Simulation summary

Experimentally, NbSe2 (P-6m2) has a volume of 21.56 Å³/atom (diffraction). hexagonal NbSe₂ (space group P6₃/mmc, no. 194) was studied in GFN1-xTB (tight binding), where its volume per atom equals 17.4 A^3/atom.
tetragonal BaMgAsH (space group P4/nmm, no. 129) was studied in SevenNet-0 (machine-learned potential), where its volume per atom equals 23.7 A^3/atom.
triclinic RuTeCl (space group P1̄, no. 2) was studied in r2SCAN+rVV10, where its volume per atom equals 22.1 A^3/atom.
orthorhombic Ba₃Si₄ (space group Immm, no. 71) was studied in DFT (PBEsol), where its volume per atom equals 27.4 A^3/atom.
Experimentally, Ga2O3 (C2/m) has a volume of 10.44 Å³/atom (273 K, diffraction). Within PET-OMAD-S (machine-learned potential), corundum-type Ga₂O₃ is found to have a volume per atom of 9.7 A^3/atom.
cubic Ba₂Ru₂O₇ (space group Fd3̄m, no. 227) was studied in PET-OMat-S (machine-learned potential), where its volume per atom equals 14.4 A^3/atom.
Within SCAN+rVV10, trigonal GeAs₄STe₆ (space group P3̄m1, no. 164) (+0.5% biaxial strain in the (0001) plane) is found to have a volume per atom of 26.5 A^3/atom.
orthorhombic Sc₃CoAg₂ (space group Cmmm, no. 65) (+2.4% biaxial strain in the (001) plane) was studied in r2SCAN meta-GGA, where its volume per atom equals 18.6 A^3/atom.
trigonal Ga₄Al₄P₅As₃ (space group P3m1, no. 156) was studied in DFT (PBEsol), where its volume per atom equals 21.2 A^3/atom.
Within DFT (PBEsol), hexagonal Mo₄GaGeC₂ (space group P6̄m2, no. 187) (-4.5% uniaxial strain along [0001]) is found to have a volume per atom of 12.9 A^3/atom.
Within SevenNet-l3i5 (machine-learned potential), hexagonal SrPtAu₄ (space group P6̄m2, no. 187) is found to have a volume per atom of 21.4 A^3/atom.
Al3InS4F4 (space group P3m1) was studied in rVV10, where its volume per atom equals 20.1 A^3/atom.
cubic Cs₂NaTiCl₆ (space group Fm3̄m, no. 225) (at 1.5 GPa) was studied in r2SCAN meta-GGA, where its volume per atom equals 26.7 A^3/atom.
rhombohedral MgSc₂HfO₆ (space group R3, no. 146) was studied in DFT (PBEsol), where its volume per atom equals 11.5 A^3/atom.
Within DFT (PBEsol), MnPd5Bi (space group P4/mmm) (spins parallel) is found to have a volume per atom of 16.8 A^3/atom.
Fe3As (space group Pm-3m) was studied in DFT (PBEsol), where its volume per atom equals 11.6 A^3/atom.
monoclinic NbSn₃S₂Se₆ (space group P2/m, no. 10) (-0.5% uniaxial strain along [001]) was studied in rev-vdW-DF2, where its volume per atom equals 24.8 A^3/atom.
Within rev-vdW-DF2, orthorhombic Zr₄N₄BrClI₂ (space group Aem2, no. 39) is found to have a volume per atom of 23.1 A^3/atom.
Within DFT (PBEsol), hexagonal VNiGe (space group P6̄2m, no. 189) is found to have a volume per atom of 12.7 A^3/atom.
In the lab, C10H12O8 (P-1) at ambient pressure shows a volume of 9.75 Å³/atom (110 K, diffraction). triclinic C₁₀H₁₂O₈ (space group P1̄, no. 2) (at 6 GPa) was studied in rVV10, where its volume per atom equals 7.7 A^3/atom.
CoSeCl (space group C2/m) was studied in r2SCAN+rVV10, where its volume per atom equals 18.8 A^3/atom.
Experimentally, NiSi (Pnma) has a volume of 12.15 Å³/atom (diffraction). monoclinic NiSi (space group C2/m, no. 12) was studied in r2SCAN meta-GGA, where its volume per atom equals 11.9 A^3/atom.
Within HSE06 hybrid DFT, monoclinic TiSb₃P (space group Pm, no. 6) is found to have a volume per atom of 23.5 A^3/atom.
Within PET-OMat-S (machine-learned potential), hexagonal Hf₃Zr₃PdSb₂ (space group P6̄2m, no. 189) is found to have a volume per atom of 21.7 A^3/atom.